As4O3S3 [#5] was studied in optB88-vdW, where its theoretical smallest direct gap equals 2.315 eV.
LaYAl2O6 [R32] was studied in r2SCAN (remark: without LO-TO splitting), where its highest zone-center phonon frequency equals 767 cm⁻¹.
Within PET-OMat-S (machine-learned potential), wurtzite BeSe [P63mc] is found to have a bulk modulus of 75 GPa. In the lab, BeSe (F-43m) shows a bulk modulus of 92.2 GPa.
C2SiTi [#156] was studied in PET-OMAD-S (machine-learned potential), where its lowest optical phonon at the zone centre (negative if imaginary) equals 55.83 cm⁻¹.
Within PBEsol, NbO5V [#8] (-1.2% isotropic strain within the (010) plane) (remark: doubtful) is found to have a lattice constant c of 3.962 Å and a shortest distance from V to its first shell of neighbours of 1.591 Å.
Within MACE-MPA-0 (machine-learned potential), GeIrPdSi [#6] is found to have a volume of 15.4 Å³ per atom.
Within PBE, ordered MgSe0.4Te0.6 [#8] is found to have a volume of 31.2 Å³ per atom.
Within PET-OMAD-S (machine-learned potential), BInP2 [#115] is found to have an elastic constant C44 of 76.87 GPa.
Within PBEsol, AlAs2Ga2P [#6] (-1% isotropic strain within the (001) plane) is found to have a theoretical smallest direct gap of 1.139 eV.
Na2O4Se [#70] ([001] axis strained uniaxially by +0.8%) was studied in PBE+D3(BJ), where its volume equals 14.2 Å³ per atom. In the lab, unstrained Na2O4Se (Fddd) shows a volume of 13.94 Å³/atom (diffraction).
As3Mg3V2 [#155] was studied in LDA, where its density of states within about 0.2 eV of the Fermi level equals 0.477 states/eV per atom, its spin polarisation near the Fermi level equals -1.15 % and its largest spin moment on one atom equals 2.422 μB.
Within HSE06@PBE, α-Si3N4 [P31c] (+0.8% biaxial strain in the (10-10) plane) is found to have a theoretical band gap of 6.12 eV. Measurements on unstrained Si3N4 (P31c) find an optical gap of 5.6 eV (powder, diffuse reflectance edge).
Within PBE, bcc Cr is found to have a volume of 11.6 Å³ per atom. In experiments on Cr (Im-3m), the volume is 11.99 Å³/atom (diffraction).
graphite (C) [#194] (+1% (0001) biaxial strain, out-of-plane dimension fixed) was studied in GFN1-xTB (tight binding), where its lowest optical phonon at the zone centre (negative if imaginary) equals 21.88 cm⁻¹.
As2GaN3 [P3m1] was studied in BLYP (remark: doubtful: it includes the strain energy of another functional's geometry), where its formation energy equals 0.42 eV per atom.
Within PBEsol, ScAlN2 [P4/mmm] (-1.6% biaxial strain in the (110) plane) is found to have a lattice constant a of 3.028 Å, a lattice constant c of 4.246 Å, a density of 4.265 g/cm³, a mean distance to the nearest neighbour of 2.113 Å, a shortest distance from Sc to its first shell of neighbours of 2.113 Å and a longest distance from Sc to its first shell of neighbours of 2.169 Å.